Simulation summary

According to GGA-PBEsol, Sn2Ir (Fm-3m) has a density of 11.15 g/cm³, a mean distance to the nearest neighbour of 2.749 Å, a lattice constant a of 6.349 Å and a mean distance from the Ir site to its 8 nearest neighbours of 2.749 Å. In the lab, Sn2Ir (Fm-3m) shows a = 6.34 Å (fluorite, 298 K).
According to r²SCAN, ZrHfCN (Pmn21) (remark: doubtful: it includes the strain energy of another functional's geometry) has an energy relative to the Pmm2 order of 10.55 meV/atom.
At the TPSS level, zinc-blende CdS (F-43m) (-1.5% biaxial strain in the (111) plane) shows a volume of 26 Å³ per atom. In experiments on unstrained CdS (F-43m), the volume is 24.81 Å³/atom (diffraction).
According to GGA-PBEsol, K2MnCoF6 (P4/mmm) (+1.6% uniaxial strain along [100]) (remark: not the ground state) has a lattice constant c of 8.243 Å, a density of 3.679 g/cm³, a mean distance to the nearest neighbour of 2.193 Å, a shortest distance from Co to its first shell of neighbours of 2.025 Å, a longest distance from Co to its first shell of neighbours of 2.069 Å and a mean transverse strain of -0.520 %.
At the PET-OMAD-S (machine-learned potential) level, Cd6SSe2Te3 (C2) shows a volume of 24 Å³ per atom.
At the GFN1-xTB (tight binding) level, In2GaAlN4 (Ama2) shows a volume of 15 Å³ per atom.
According to PBE+D3(BJ), AlInO3 (R-3c) (remark: without LO-TO splitting) has a highest zone-center phonon of 705 cm⁻¹.
At the GGA-PBEsol level, β-tin-type InSb (-0.5% equibiaxial strain in (001)) shows a volume of 27 Å³ per atom. Experimentally, unstrained InSb (F-43m) has a volume of 34.12 Å³/atom (diffraction).
According to GGA-PBEsol, Si2CGe (P3m1) (+2.25% uniaxial strain along [1-100]) has a density of states within about 0.4 eV of the Fermi level of 0.220 states/eV per atom, an energy relative to the unstrained cell of 2.571 meV/atom and a uniaxial stress, positive in tension of 2.358 GPa.
At the GGA-PBEsol level, Co3Hf3GeSi2 (P-6) shows a volume of 14 Å³ per atom.
At the Stillinger-Weber (force field) level, ordered ZnS0.5Se0.5 (R3m) (under uniaxial strain of -0.8% in the [0001] direction) shows an energy relative to the unstrained cell of 0.480 meV/atom and a uniaxial stress, positive in tension of -0.892 GPa.
According to GGA-PBEsol, Ge9Si7 (Pm) has a volume of 22 Å³ per atom.
At the GGA-PBEsol level, Ga3PO7 (R3m) shows a volume of 11 Å³ per atom. As measured, it has a volume of 10.98 Å³/atom (293 K, diffraction).
According to GGA-PBE, WO3 (P-421m) (+1.2% biaxial strain in the (001) plane) has a volume of 14 Å³ per atom. Experimentally, unstrained WO3 (P21/c) has a volume of 13.22 Å³/atom (diffraction).
According to DFT-LDA, Ni4PtCoMn2 (Pmm2) (remark: doubtful: it includes the strain energy of another functional's geometry) has a formation energy of 0.0 eV per atom.
According to r²SCAN, SnZrSr2O6 (Fm-3m) has a calculated band gap of 5.0 eV.
At the revPBE level, MoWNb (P3m1) shows a calculated band gap of 0.0 eV.
According to GGA-PBE, Nb4Ta3N7 (I4mm) has a density of states within about 0.4 eV of the Fermi level of 0.459 states/eV per atom and an energy relative to the I4/mmm order with 57% unlike pairs of 4.602 meV/atom.
According to PBEsol+D3(BJ), a 2D form of InTe (at the lattice parameters of InSe) (remark: doubtful) has an electron effective mass of 0.32 electron masses.
At the MACE-MPA-0+D3(BJ) (machine-learned potential) level, La2SiGeO7 (Cm) (remark: without LO-TO splitting) shows a highest zone-center phonon of 922 cm⁻¹.
At the GGA-PBE level, ordered CdSe0.5Te0.5 (P-6m2) (P = 6 GPa) shows a calculated band gap of 0.0 eV.
At the GGA-PBE level, CrMnSe2 (P-3m1) (at 2.5 GPa) (remark: not the ground state) shows a magnetic moment of 1.8 μB per atom.
According to AM05, KTiSe2 (R3m) has a calculated band gap of 0.0 eV.
According to GGA-PBEsol, InZnLu6C2 (P4/mmm) (+0.75% [001]/[110] shear strain) has a mean distance to the nearest neighbour of 2.543 Å, a shortest distance from In to its first shell of neighbours of 3.323 Å and a longest distance from In to its first shell of neighbours of 3.350 Å.
According to PET-OMat-S (machine-learned potential), BiInAg (Imm2) (under uniaxial strain of +1% in the [010] direction) has a volume of 26 Å³ per atom.
At the CHGNet 0.3.0 (machine-learned potential) level, ordered Sn0.25Ge0.5Si0.25O2 (P-1) (+1% equibiaxial strain in (001)) shows a volume of 10 Å³ per atom.
At the PBE0@PBE level, Ga5AlAs6 (P3m1) shows a calculated smallest direct gap of 1.986 eV.
According to BLYP, L12 Fe3Ge has a magnetic moment of 1.6 μB per atom. Experimentally, it has a saturation moment per atom of 1.65 μB (cubic L1_2 (ε1), 0 K).
According to GGA-PBE, KSn2PCl6 (P4/mmm) has a volume of 33 Å³ per atom.
According to PBE+D3(BJ), wurtzite BN (under uniaxial strain of +1.5% in the [0001] direction) has a static dielectric constant of 7. In experiments on unstrained BN (phase not stated), the static permittivity is 7.1.
At the HSE06@PBE level, SrAl2ZrO6 (R32) shows a calculated smallest direct gap of 5.431 eV.
At the GW (G0W0 from PBE) level, cubic BiLi3 shows a calculated band gap of 1.0 eV. In experiments on BiLi3 (Fm-3m), the band gap is 0.7 eV (thermal gap).